Calculated properties

crystal & space group & case & functional & remark & result & experiment \\
\hline
ordered Hf$_{0.25}$Zr$_{0.75}$O$_{2}$ & P1, triclinic & O self-interstitial ($\mathrm{O_{i}}$) & HSE06 & - & (+2/0) level relative to the valence band maximum 0.95 eV; (+2/0) level's depth below the conduction band minimum 4.61 eV; (0/-2) level relative to the valence band maximum 2.31 eV; (0/-2) level's depth below the conduction band minimum 3.25 eV & - \\
CuAu-I ordered In$_{0.5}$Ga$_{0.5}$As & - & Sn–Sn defect pair (SnIn–SnIn), modeled as an ordered alloy & r²SCAN & Sn_In–Sn_In(+2) can rearrange into a lower defect & ΔE relative to the closest pair (lowest found, q = +2, d = 5.87 Å) -0.07 eV; ΔE relative to the closest pair (lowest found, q = +2, d = 5.92 Å) -0.07 eV & - \\
C15b LaMgNi$_{4}$ & - & (100) facet, outermost layer a half layer of Mg, subsurface 2 Ni & r²SCAN & - & γ$_{surf}$ 1.41 J/m^2 & - \\
CaLu$_{1.75}$Al$_{0.25}$O$_{4}$ & Pnma, orthorhombic & random substitutional alloy & r²SCAN & - & ⟨d$_{NN}$(Lu–O)⟩ 2.23 Å; ⟨d$_{NN}$(Al–O)⟩ 2.05 Å & - \\
Ba2PtZrO6 & Fm-3m & Nb on Zr's site & r2SCAN with HSE06 band edges & further charges may be stable & (+1/0) level relative to the valence band maximum 2.40 eV; donor ionization energy (+1/0) 0.91 eV & - \\
ordered Ta$_{2}$Se$_{0.5}$S$_{0.5}$ & P4mm, tetragonal & - & r2SCAN+rVV10 & - & DOS at E$_{F}$ with SOC 0.51 per eV per atom & - \\
γ-Cu$_{3}$Sn & Fm-3m, cubic & (100) facet, outermost layer a half layer of Cu, subsurface CuSn & r²SCAN & - & γ$_{surf}$ 0.82 J/m^2 & - \\
zircon-type hafnium silicate & - & substitutional Ta on the Si site (TaSi) & r2SCAN with HSE06 band edges & further charges may be stable & emission FWHM at room temperature for hole capture in charge state 0 0.76 eV & - \\
BaAg & Pnma, orthorhombic & (100) facet, outermost layer Ag, subsurface Ba & r²SCAN & - & vertical relaxation of surface silver (negative towards the centre of the slab) -0.38 Å & - \\
LaPd$_{2}$O$_{4}$ & I4$_{1}$/a, tetragonal & (001) facet, outermost layer 2 O, subsurface 2 Pd & r²SCAN & - & electron work function 6.57 eV & - \\
LaSi$_{2}$P$_{6}$ & Cmc2$_{1}$, orthorhombic & (130) facet, outermost layer P (out of LaSiP$_{2}$), subsurface P, 3 P, LaSiP (out of LaSiP$_{2}$) and LaSiP & r²SCAN & - & vertical relaxation of surface phosphorus (negative towards the centre of the slab) 0.41 Å & - \\
TiFeIrAl & F-43m & Si on Al's site & HSE06 & - & (+1/0) level relative to the valence band maximum 0.76 eV; donor ionization energy (+1/0) 0.86 eV & - \\
La2ZnIrO6 & P21/c & (010) surface, ending in 2 O over La & r²SCAN & - & γ$_{surf}$ 1.38 J/m^2 & - \\
chalcopyrite silver aluminum sulfide & - & S monovacancy (VS), under the most favorable growth conditions for the defect & r2SCAN with HSE06 band edges & - & formation energy at the VBM for charge state +2 0.14 eV; formation energy at the VBM for charge state 0 2.05 eV; formation energy at the VBM for charge state -1 4.69 eV; formation energy at the VBM for charge state -2 8.60 eV & - \\
ordered In$_{0.25}$Ga$_{0.75}$N & Cm, monoclinic & - & r²SCAN & - & theoretical smallest direct gap 1.39 eV & In0.25Ga0.75N (alloy, P63mc): band gap 2.55 eV (film, 105 nm, 295 K, optical transmission) \\
2H-MoSeS & P63mc & Re on Mo's site & r2SCAN+rVV10 with HSE06 band edges & - & E$_{ZPL}$ (hole capture, initial charge 0) 0.96 eV; structural relaxation energy after a defect of charge 0 captures a hole 0.18 eV; average phonon energy ⟨ħω⟩ for hole trapping at a defect of charge 0 22 meV; lower-bound Huang-Rhys factor for capture of a hole by the defect with charge 0 8.3; classical barrier ΔE$_{b}$ for non-radiative hole capture in the 0 charge state 0.85 eV; peak photon energy emitted if hole capture by the 0 charge state is radiative 0.78 eV & - \\